Formula & Space group & Functional & Result & experiment \\
\hline
Cs$_{4}$Ag$_{2}$Te$_{3}$ & Cmcm & r²SCAN & volume 51.9 Å³ per atom & - \\
CdCl2-type CdBr$_{2}$ & - & vdW-DF3-opt2 & magnetic moment 0.00 μB per atom & - \\
KLuS2 & R-3m & r2SCAN+rVV10 & computed band gap 2.61 eV & optical gap 4.03 eV (at room temperature, by photoluminescence excitation, on Eu-doped single-crystalline platelets) \\
HgCl2 & P-3m1 & rev-vdW-DF2 & formation energy -0.70 eV per atom & HgCl2 (Pnma): formation enthalpy -53.4 kcal/mol, or -0.772 eV/atom (291 K) \\